Computed values

With GGA-PBE, we obtain for ordered PdGe0.25Si0.75 (Pm) a formation enthalpy of -0.49 eV atom⁻¹. With LDA, we obtain for Ti5CN4 (I4/m) a formation enthalpy of -2.17 eV atom⁻¹. In experiments on NbKO3 (orthorhombic perovskite, Amm2), the formation enthalpy is -1336 kJ/mol (powder, 298 K, oxide melt solution calorimetry with thermochemical cycle). With SevenNet-l3i5+D3(BJ) (machine-learned potential), we obtain for rhombohedral NbKO3 (R3m) a formation enthalpy of -2.50 eV atom⁻¹. With r²SCAN, we obtain for MoWS3Se (P3m1) (remark: doubtful: it includes the strain energy of another functional's geometry) a formation enthalpy of -0.86 eV atom⁻¹. With PBE+U, we obtain for BaEuHg2S4 (Pmc21) a formation enthalpy of -1.38 eV atom⁻¹. With GGA-PBE, we obtain for PbSnSe2 (Pmn21) (remark: doubtful: it includes the strain energy of another functional's geometry) a formation enthalpy of -0.46 eV atom⁻¹. Calculations on NiPtNb2Si2 (P21/m) with GGA-PBEsol yield a formation enthalpy of -0.84 eV atom⁻¹. In the lab, LuH2 (Fm-3m) shows a formation enthalpy of -49.5 kcal/mol, or -0.716 eV/atom (from dissociation pressures). With r²SCAN, we obtain for cubic LuH2 a formation enthalpy of -0.77 eV atom⁻¹. With r²SCAN+rVV10, we obtain for Hf3TaSi8 (C222) (remark: doubtful: it includes the strain energy of another functional's geometry) a formation enthalpy of -0.50 eV atom⁻¹. With PET-MAD-S 1.6 (machine-learned potential), we obtain for ordered Sn0.2Si0.8C (R3m) a formation enthalpy of -0.01 eV atom⁻¹. When Ni3C (hexagonal, R-3c) is measured, the formation enthalpy is 36 kJ/mol (298 K). Calculations on Ni3C (R-3c) with SevenNet-0 (machine-learned potential) yield a formation enthalpy of 0.03 eV atom⁻¹. With GGA-PBEsol, we obtain for Cu3MgO4 (P-43m) (remark: doubtful: it includes the strain energy of another functional's geometry) a formation enthalpy of -0.98 eV atom⁻¹. With PET-OMat-S (machine-learned potential), we obtain for SnCdSTe (Amm2) (remark: doubtful: it includes the strain energy of another functional's geometry) a formation enthalpy of -0.31 eV atom⁻¹. With GGA-PBEsol, we obtain for HfV2TiO8 (Cmm2) a formation enthalpy of -2.88 eV atom⁻¹. With r²SCAN, we obtain for Cd2Sn2Se3Te (P4/mmm) a formation enthalpy of -0.45 eV atom⁻¹. With PET-OMAD-S (machine-learned potential), we obtain for ordered W0.25Mo0.75N (C2/m) a formation enthalpy of -0.57 eV atom⁻¹. Calculations on La2Na2Si3O10 (I4/mmm) with r²SCAN yield a formation enthalpy of -2.95 eV atom⁻¹. Calculations on InScAl2N4 (P3m1) with r²SCAN (remark: doubtful: it includes the strain energy of another functional's geometry) yield a formation enthalpy of -1.22 eV atom⁻¹. Calculations on In4GaP3As2 (R3m) with PET-OMat-S (machine-learned potential) yield a formation enthalpy of -0.23 eV atom⁻¹. Calculations on MoWTa (P3m1) with GGA-PBEsol (remark: doubtful: it includes the strain energy of another functional's geometry) yield a formation enthalpy of 0.32 eV atom⁻¹. Calculations on ZrSnSr2O6 (I4/m) with GGA-PBEsol yield a formation enthalpy of -2.89 eV atom⁻¹. Calculations on SnRbCsI6 (F-43m) with GGA-PBEsol yield a formation enthalpy of -1.10 eV atom⁻¹. Calculations on Sn2TaSe6 (P-3m1) with PET-OMat-S (machine-learned potential) (remark: doubtful: it includes the strain energy of another functional's geometry) yield a formation enthalpy of -0.43 eV atom⁻¹. Calculations on MgLi2Sb (P4/mmm) with r²SCAN yield a formation enthalpy of -0.48 eV atom⁻¹. Calculations on CrIn2RbF10 (Pmma) with PBE+U yield a formation enthalpy of -2.94 eV atom⁻¹. Calculations on NbSiC2 (P3m1) with GGA-PBE (remark: doubtful: it includes the strain energy of another functional's geometry) yield a formation enthalpy of 0.06 eV atom⁻¹. With r²SCAN, we obtain for CoIrNb2 (P4/mmm) (remark: doubtful: it includes the strain energy of another functional's geometry) a formation enthalpy of -0.26 eV atom⁻¹. With GGA-PBE, we obtain for K5NaS3 (P-62m) a formation enthalpy of -0.89 eV atom⁻¹. With SevenNet-0 (machine-learned potential), we obtain for TaZrSe2 (P-6m2) a formation enthalpy of -0.50 eV atom⁻¹. Calculations on NbTi2N3 (P-3m1) with rSCAN (remark: doubtful: it includes the strain energy of another functional's geometry) yield a formation enthalpy of -1.67 eV atom⁻¹. With GGA-PBEsol, we obtain for SnKH3 (Pm-3m) a formation enthalpy of 0.04 eV atom⁻¹. With GGA-PBEsol, we obtain for Sn2YKO6 (Amm2) (started as Amm2) a formation enthalpy of -2.15 eV atom⁻¹.